lukechangite Na3Ce2(CO3)4F: calculated and measured properties

Volume
- lab: 11.51 Å³/atom (diffraction)
- calculated, DFT-PBEsol: 11.36 Å³/atom
- calculated, r²SCAN+U: 11.48 Å³/atom
- calculated, SevenNet-0 (machine-learned potential): 11.82 Å³/atom

Lattice constant c
- lab: 22.82 Å (diffraction)
- calculated, DFT-PBEsol: 22.55 Å

Lattice constant a
- lab: 5.061 Å (diffraction)
- calculated, DFT-PBEsol: 5.059 Å